- wurtzite ZnS, biaxially strained by +1% in the (0001) plane: PBE0@PBE calculated band gap 4.09 eV; vs expt.: unstrained ZnS (P63mc): band gap = 3.87 eV
- CuAl2-type Zr2Rh, biaxially strained by -2.25% in the (001) plane: DFT-LDA calculated band gap 0.00 eV; vs expt.: unstrained Zr2Rh (I4/mcm): band gap = 0 eV (a metal, no gap)
- cubic TiS2 in No. 205: GFN1-xTB (tight binding) calculated band gap 0.00 eV; vs expt.: TiS2 (CdI2 type, P-3m1): band gap = 0.3 eV (single crystal)
- SnCO4 in Cc: HSE06@PBE calculated band gap 3.32 eV
- tetragonal Sn in No. 129: DFT-LDA calculated band gap 0.00 eV; vs expt.: Sn (α): band gap = 0.0 eV (0 K, direct)
- ZnO: AM05 calculated band gap 0.84 eV; vs expt.: band gap = 3.37 eV (300 K)
- CsSnI2Br perovskite in P4/mmm, +2% uniaxial strain along [100]: DFT (PBE) (remark: doubtful: the gap is so narrow that the bands may be crossed or inverted) calculated band gap 0.13 eV; vs expt.: unstrained CsSnI2Br (phase not stated): optical gap = 1.37 eV (Tauc plot)
- tetragonal EuNi2GaSi in No. 107: DFT (PBE) calculated band gap 0.00 eV
- defect chalcopyrite HgGa2Se4 in I-4, +2% biaxial strain in the (001) plane, other dimensions held: PBE0@PBE calculated band gap 2.35 eV; vs expt.: unstrained HgGa2Se4 (I-4): band gap = 1.95 eV (300 K, unpolarized, optical absorption)
- WMoSe2Te2 in P3m1, -1.6% uniaxial strain along [1-100]: hybrid DFT (HSE06) calculated band gap 0.84 eV
- trigonal ordered AlTe0.25Se0.5S0.25 in No. 156: hybrid DFT (HSE06) calculated band gap 1.21 eV
- orthorhombic NaCdHBr2 in No. 47: DFT (PBEsol) calculated band gap 1.46 eV
- monoclinic ordered In0.5Ga0.5S0.125Se0.875 in No. 6: r2SCAN+D3(BJ) calculated band gap 0.94 eV
- trigonal ordered Cd0.75Mg0.25S0.5Se0.5 in No. 156: hybrid DFT (HSE06) calculated band gap 2.02 eV
- TiO2 in Fd-3m: DFT (PBE) calculated band gap 3.15 eV; vs expt.: TiO2 (anatase, I41/amd): band gap = 3.2 eV (bulk)
- monoclinic ZrHfMoSi6 in No. 3: TPSS calculated band gap 0.00 eV